compound & space group & system & functional & volume per atom [A^3/atom] & lab value \\
\hline
Ti$_{3}$W & Immm, No. 71 & - & TM & 16.6 & - \\
layered antiperovskite Li7O2Br3 & I4/mmm & - & WC & 14.0 & volume 14.66 Å³/atom (diffraction) \\
cubic antiperovskite Sr$_{3}$SnO & - & - & vdW-DF2 & 29.0 & - \\
Ba2ZrSnO6 & Fm-3m & - & rVV10 & 14.9 & - \\
kotulskite (palladium monotelluride) & P6$_{3}$/mmc, No. 194 & -0.75% [0001] uniaxial strain & HISS & 21.2 & unstrained PdTe (P63/mmc): volume 21.17 Å³/atom (diffraction) \\
Zr$_{3}$Ti$_{3}$Ge$_{2}$As & P$\bar{6}$2m, No. 189 & - & DFT-PBEsol & 17.5 & - \\
MgRuAl & Pmmm & - & HISS & 18.1 & - \\
Ca3LaFe4C4 & I4mm & - & DFT-PBEsol & 15.9 & - \\